DFT results

| Crystal | Space group | Case | Theory | Remark | Calculated E_gap [eV] | observed |
|---|---|---|---|---|---|---|
| Th2SiGeSe2 | Immm | - | optB86b-vdW | - | 0.0 | - |
| Zr2S | P-3m1, No. 164 | - | WC | - | 0.0 | - |
| In2AsSb | P-4m2, No. 115 | - | PBE0 | doubtful: the run may have ended in a false, metastable or unconverged electronic or spin state | 0.0 | InAs0.50Sb0.50 (alloy, zinc blende, F-43m): band gap 0.11 eV (film, 5 K, magneto-infrared transmission) |
| ScZrRuFe | F-43m, No. 216 | - | AM05 | - | 0.0 | - |
| Ti2CoP | Amm2, No. 38 | - | HISS | - | 0.0 | - |
| thallium hexafluoroarsenate | R-3m, No. 166 | at the lattice parameters of TlSbF6 | r²SCAN0 | - | 7.5 | - |
| YCuSnSe2S | Cc, No. 9 | - | GW (G0W0 from r²SCAN) | - | 1.8 | - |
| TaMo7 | Cmmm, No. 65 | - | HSE06 | - | 0.0 | - |
| HfZr3CN3 | P3m1, No. 156 | - | r²SCAN-L | - | 0.0 | - |
| Sr2ZnO3 | Pnma, No. 62 | (100)-plane biaxial strain: -1% | PBE0 | - | 5.1 | - |
| In2Sn | C2/m, No. 12 | - | HSEsol | doubtful: it relaxed to a cell whose proportions differ from the given one's by over 8% | 0.0 | - |
| ZrSiC2 | P3m1, No. 156 | - | r2SCAN | - | 1.1 | - |
| Mg3Ta2O8 | R-3m, No. 166 | - | TASK | - | 6.3 | - |
| Ba2ZrHfO6 | P4/mmm | - | MS0 | - | 3.8 | - |
| Au2NiIn | I-4m2, No. 119 | at the lattice parameters of Au2AgIn | BLYP | - | 0.0 | - |
| KRbAuBr3Cl | Pm, No. 6 | - | HISS | - | 0.0 | - |